Computed values

Ta2WRu9 [P4/mmm, tetragonal], neutral Ta vacancy (V_{Ta}), 48-site supercell, all Δμ = 0 relative to the elemental phases
functional: r2SCAN
E_form: 4.61 eV

magnesium thioaluminate (MgAl2S4) [I-42m, tetragonal]
functional: PET-OMat-S+D3(BJ) (machine-learned potential)
volume per atom: 21.1 Å³ per atom
observed: MgAl2S4 (Pnma): volume = 19.10 Å³/atom (diffraction)

Ba4Mg2RhCu [P-6m2, hexagonal], neutral Rh-on-Mg antisite (Rh_{Mg}) (next to 3 Cu), 32-site supercell, all Δμ = 0 relative to the elemental phases
functional: HSE06
remark: doubtful: it includes the strain energy of another functional's geometry
E_form: -0.92 eV

ordered Sn0.25Ge0.75(11-20) slab [R-3, rhombohedral], 10.3 Å thick layer
functional: r2SCAN+SOC
mean density of states in a window of roughly ±0.2 eV centred on E_F: 0.305 states/eV per atom

rock-salt scandium monoarsenide(001) slab, 16.2 Å thick layer
functional: HSE06
E_vac − E_F: 4.38 eV

Tl3SCl [C2/m, monoclinic], Pb-on-Tl substitution (Pb_{Tl}) (next to 3 S), 1-in-18 replacement
functional: rVV10
calculated largest spacing between adjacent energy levels near the Fermi level: 0.302 eV
calculated energy gap between occupied and unoccupied states: 0.000 eV

Nb11W [Immm, orthorhombic], neutral Nb vacancy (V_{Nb}) (site 5 of 5), Nb-rich environment, 36 atoms per supercell
functional: PBEsol
E_form: 3.22 eV

Mg2RhSi(10-10) slab [P63/mmc, hexagonal], 3.6 Å thick layer
functional: PBEsol+DMFT
maximum long-time d-shell magnetic moment in the paramagnetic phase: 0.010 μ_B
maximum short-time (τ = 0) d-shell moment: 0.989 μ_B
quasiparticle mass renormalization: 1.017

zinc-blende aluminium arsenide(110) slab [F-43m, cubic], 4.0 Å thick layer
functional: HSE06@PBE
calculated band gap: 2.71 eV
observed: bulk AlAs (zinc blende, F-43m): band gap = 2.2 eV (300 K)

Y2PbTe4(001) slab [C2/m, monoclinic], 13.6 Å thick layer
functional: r2SCAN
calculated lowest direct band-gap energy E_dir: 0.846 eV

platinum digermanide (PtGe2) [Fm-3m, cubic], (110) face, 10.6 Å thick layer
functional: r2SCAN
mean density of states in a window of roughly ±0.2 eV centred on E_F: 0.337 states/eV per atom

LaPd2GeSb [Cmme, orthorhombic], Sn-on-Ge substitution (Sn_{Ge}), 1-in-6 replacement
functional: r2SCAN
substitution energy E_sub: 0.17 eV

PbAt2 [R-3m], sheet, 3 layers
functional: rev-vdW-DF2
conduction-band effective mass: 0.17 m_0

Ga2S2Te [I41md, tetragonal], P-on-S substitution (P_{S}), 1-in-12 replacement
functional: r2SCAN+D3(BJ)-ATM
remark: doubtful
total spin moment per cell: 0.333 μ_B
maximum atom-resolved spin moment: 0.070 μ_B

Cs2Br2ClF3 [P3m1]
functional: HSE06
formation energy from the elements: -1.66 eV atom⁻¹

Cs3CdCl5 [I4/mcm, tetragonal], neutral Cl vacancy (V_{Cl}) (6-fold site), 36-site supercell, all Δμ = 0 relative to the elemental phases
functional: r2SCAN
E_form: 3.46 eV

NbWMo2(110) slab [F-43m, cubic], 9.0 Å thick layer
functional: MS-PBEl
remark: doubtful: it includes the strain energy of another functional's geometry
γ_surf: 2.99 J m⁻²

Y3SeS2 [P-3m1, trigonal], Sc-on-Y substitution (Sc_{Y}) (next to 6 S), 1-in-12 replacement
functional: OFR2
mean density of states in a window of roughly ±0.4 eV centred on E_F: 0.498 states/eV per atom

vanadium(IV) oxide (VO2) [Cmcm, orthorhombic], (010) face, 10.4 Å thick layer
functional: r2SCAN
maximum atom-resolved spin moment: 1.341 μ_B

Pd6Cu2Ge [P-62m, hexagonal]
functional: PBEsol
formation energy from the elements: -0.22 eV atom⁻¹

K2PdO2 [Cmc21, orthorhombic], neutral O vacancy (V_{O}) (7-fold site), 30-site supercell, all Δμ = 0 relative to the elemental phases
functional: r2SCAN+D3(BJ)
E_form: 3.51 eV

titanium (Ti) [C2/m, monoclinic], substitutional Hf (Hf_{Ti}) (site 1 of 2), 1-in-36 replacement
functional: PBEsol
substitution energy E_sub: 0.16 eV

Hf2N2Se [P63/mmc, hexagonal]
functional: r2SCAN+D3(BJ)-ATM
calculated band gap: 0.95 eV

D022 VPd3 [I4/mmm], (100) surface, 5.7 Å film
functional: BLYP
remark: not the ground state; doubtful
γ_surf: 1.34 J m⁻²